DFT results

| Crystal | Symmetry | System | Theory | Remark | Result | measured |
|---|---|---|---|---|---|---|
| Zr$_5$Sb$_3$As | P6$_3$/mcm | - | DFT-r2SCAN | - | magnetic moment 0.00 μB per atom | - |
| KNa$_2$Mn$_3$As$_3$ | P4/nmm | - | DFT-r2SCAN | - | volume 21.9 Å³ per atom | - |
| Tl2SrCr2O8 | R-3m | - | DFT-HSE06 | - | calculated least direct gap 3.59 eV | - |
| Ni2ScRuO6 | R3 | - | r2SCAN+U | - | magnetic moment 0.30 μB per atom | - |
| CaTaF$_7$ | Imma | - | r2SCAN, on the structure from HSE06, of the electrons alone, at long wavelengths | - | refractive index in r2SCAN 1.305; birefringence in r2SCAN 0.017 | - |
| InBF$_4$ | I4$_1$/a | - | DFT-PBE | - | magnetic moment 0.00 μB per atom | - |
| Sr$_5$Sm$_2$O$_8$ | P-3m1 | compare: mixture | DFT-PBE | 4f levels left out | volume in PBE 18.45 Å³ per atom; formation energy in PBE -2.875 eV per atom | - |
| GeO2 | I213 | - | DFT-PBE | - | calculated least direct gap 3.49 eV | GeO2 (rutile, P42/mnm): band gap = 4.68 eV (10 K, optical absorption) |
| Ba$_2$AgSb | Fm-3m | - | DFT-HSE06 | - | calculated band gap 0.50 eV | - |
| BaAgF$_6$ | P-1 | - | r2SCAN+rVV10 | - | largest atomic moment 0.38 μB; magnetisation 0.00 T; lead of parallel spins over the best other order -3 meV per magnetic atom | - |
| BiTaS$_2$ | P-3m1 | - | r2SCAN+rVV10 | - | magnetic moment 0.00 μB per atom | - |
| LiYS2 | R-3m | - | DD-r2SCANH with spin-orbit coupling | - | calculated band gap 3.41 eV | - |